Q: What does PBE give for the scandium gallium tantalum oxide ScGaTa₂O₈ (Imm2) (10 GPa)?
A: The calculated minimum direct band gap is 2.500 eV.

Q: What does revPBE give for ScGaN₂O₈ (P-4)?
A: The calculated minimum direct band gap is 3.887 eV.

Measurements on unstrained Cs2SnCl6 (vacancy-ordered double perovskite, Fm-3m) find a band gap of 3.9 eV.
Task: estimate the PBE0@PBE result for vacancy-ordered double perovskite Cs₂SnCl₆ (Fm-3m) (+2% biaxial strain parallel to (001), zero out-of-plane strain).
Answer: calculated minimum direct band gap 4.755 eV

Task: estimate the WC result for the copper cadmium phosphide Cu₂Cd₃P₁₀ (R3m) (uniaxial strain ∥ [1-100]: -1%).
Answer: calculated minimum direct band gap 0.976 eV

In experiments on Hf3N4 (cubic (c-Hf3N4), I-43d), the band gap is 1.8 eV.
Q: What does r2SCAN+rVV10 give for the hafnium nitride Hf₃N₄ (I-43d)?
A: The calculated minimum direct band gap is 2.292 eV.

Q: What does rev-vdW-DF2 give for WSeTe (P-3m1) (+2% biaxial strain parallel to (0001), zero out-of-plane strain)?
A: The calculated minimum direct band gap is 1.097 eV.

Task: estimate the PBEsol+D3 result for RbSO₂F (P2₁/m) (+2% biaxial strain parallel to (001), zero out-of-plane strain).
Answer: calculated minimum direct band gap 3.753 eV

Task: estimate the HSE06 result for the cadmium zinc oxide CdZnO₂ (P3m1) (uniaxial strain ∥ [0001]: -2%).
Answer: calculated minimum direct band gap 1.264 eV

Task: estimate the WC result for Sn₃GeO₈ (I-42m) (at the lattice parameters of Zr₃GeO₈).
Answer: calculated minimum direct band gap 0.859 eV

Q: What does mBJ give for Si₂GeO₆ (C2)?
A: The calculated minimum direct band gap is 7.205 eV.

Experiment gives SnPbO3 (Fd-3m) a band gap of 2.8 eV (powder, UV-vis diffuse reflectance).
Task: estimate the HSE06 result for the tin lead oxide SnPbO₃ (Amm2).
Answer: calculated minimum direct band gap 4.606 eV

Task: estimate the PBE0@PBE result for MgCd3Se4 (P3m1).
Answer: calculated minimum direct band gap 2.369 eV

Task: estimate the GW (G0W0 from PBEsol) result for the sodium lithium antimonide Na₃Li₃Sb₂ (P3m1) (at the lattice parameters of Na₃Li₃As₂).
Answer: calculated minimum direct band gap 2.004 eV

Task: estimate the HSEsol result for Ba2HfPbO6 (P4/mmm) (on the lattice of Ba2TiPbO6).
Answer: calculated minimum direct band gap 2.362 eV

Q: What does HSE06@PBE give for the lithium tantalum niobium oxide Li₂TaNbO₆ (P4/m) (3 GPa)?
A: The calculated minimum direct band gap is 4.198 eV.

Experimentally, BaTiO3 (tetragonal, P4mm) has a smallest direct gap of 3.13 eV (single crystal, 298 K, from k^2 extrapolation, optical absorption edge).
Q: What does r²SCAN give for rhombohedral BaTiO₃ (R3m)?
A: The calculated minimum direct band gap is 3.452 eV.